| Crystal | Space group | Case | Functional | Remark | Result | expt. |
|---|---|---|---|---|---|---|
| Ga2SeS | R3m | sheet, 1 layer | LDA | doubtful | electron affinity (EA) 4.3 eV | - |
| platinum indium silicide Pt5InSi | #123 | substitutional C impurity at the Si site, 1-in-4 replacement | PET-OMat-S (machine-learned potential) | - | substitution energy E_sub 4.7 eV | - |
| ordered PdSi0.5Ge0.5 | #26 | (010) facet, 12.3 Å slab | PBEsol | - | density of states within about 0.2 eV of the Fermi energy 0.418 states/eV per atom | - |
| WS2 | P63/mmc | sheet, 2 layers | PBE+D3(BJ) | - | electron affinity (EA) 3.9 eV | WS2 (R3m): electron affinity = 3.62 eV (film, 1 layer, inverse photoemission with UPS) |
| zirconium titanium nitride Zr2TiN3 | #10 | - | r2SCAN | - | density of states within about 0.4 eV of the Fermi energy 0.389 states/eV per atom | - |
| VTiGeSi3 | #5 | - | TPSS | - | density of states within about 0.4 eV of the Fermi energy 0.361 states/eV per atom | - |
| ordered Ge0.125Si0.875 | #6 | neutral Si-site vacancy (site 5 of 7), 32-atom host supercell | PBEsol | doubtful | total magnetic moment per cell 0.361 μB; largest local magnetic moment (spin contribution) 0.029 μB | - |
| Sn2RbAsBr2 | #187 | substitutional Cl impurity at the Br site, 1-in-8 replacement | r2SCAN | - | substitution energy E_sub -0.3 eV | - |
| Mg2SnGeO6 | R3 | - | PBE | - | lattice parameter along the a axis 5.182 Å; lattice parameter c 14.04 Å | - |
| zirconium vanadium telluride ZrVTe8 | #89 | - | PBEsol | - | lattice parameter along the a axis 6.415 Å; lattice parameter c 6.881 Å; volumetric mass density 6.820 g/cm³; average nearest-neighbor distance ⟨dNN⟩ 2.823 Å; Te–neighbour distance averaged over the 3 closest atoms 2.880 Å | - |
| Sb2SeTe2 | #160 | neutral Se-site vacancy, pure-element reservoirs, 35-atom supercell | PBE+D3(BJ) | - | defect formation energy 1.7 eV | - |
| intermetallic YMnAl | - | (100) film, slab thickness of about 10 Å, indexed in the ordered cell, Al atoms nearest the surface replaced with Pb | PBEsol | - | density of states within about 0.2 eV of the Fermi energy 0.950 states/eV per atom; spin polarization ratio near the Fermi energy -29.62 %; largest local magnetic moment (spin contribution) 2.700 μB | - |
| zinc-blende ScN | #216 | - | r²SCAN+rVV10 | - | V/N 14 Å^3/atom | ScN (Fm-3m): volume = 11.39 Å³/atom (diffraction) |
| palladium arsenide PdAs2 | #205 | - | LDA | - | V/N 18 Å^3/atom | volume = 17.87 Å³/atom (diffraction) |
| Sb6SSe4Te4 | #8 | neutral S interstitial, 30-atom host supercell | r²SCAN+D3(BJ) | - | largest displacement magnitude among host-lattice atoms 0.872 Å | - |
| Sn2Pb3Se3S2 | #8 | - | r2SCAN | - | volumetric mass density 6.895 g/cm³; average nearest-neighbor distance ⟨dNN⟩ 2.847 Å; lattice parameter along the a axis 14.11 Å; unit-cell parameter b 4.260 Å; lattice parameter c 10.67 Å; conventional unit cell angle β 119.4 degrees | - |
| CrGeTe2 | #164 | - | PBE | - | calculated band gap 0.0 eV | - |
| intermetallic Sc2NiAl3 | #164 | - | PBEsol | doubtful: the cell and its end members may not have kept one structure | mixing enthalpy with respect to Pm-3m ScAl and Pm-3m NiAl 149.2 meV per atom | - |
| RuNiAl2 | P4/mmm | (110) surface, 8.4 Å film | PBEsol | - | average nearest-neighbor distance ⟨dNN⟩ 2.480 Å; distance between the top and bottom atomic planes of the slab 6.311 Å; shortest interatomic distance 2.415 Å | - |
| rock-salt LuSe | #225 | (110) facet, 9.8 Å slab | PBEsol | - | γ_surf 1.0 J/m2 | - |
| ordered Hf2TiSi0.5Ge0.5O8 | #115 | - | PBEsol | - | lattice parameter along the a axis 6.688 Å; lattice parameter c 6.228 Å | - |
| ordered GaTe0.5Se0.5 | #187 | neutral Ga-site vacancy (next to 1 Ga and 3 Te), 32-atom host supercell | PBE+D3(BJ) | doubtful | total magnetic moment per cell 0.333 μB; largest local magnetic moment (spin contribution) 0.071 μB | - |
| Co2LiS2O2 | #8 | - | PBEsol | - | lattice parameter along the a axis 10.29 Å; unit-cell parameter b 6.061 Å; lattice parameter c 6.342 Å; conventional unit cell angle β 124.3 degrees | - |
| hafnium tantalum carbide HfTa2C3 | #139 | substitutional Zr impurity at the Hf site, dopant: Zr, 11.1% | PBEsol | - | density of states within about 0.4 eV of the Fermi energy 0.297 states/eV per atom | - |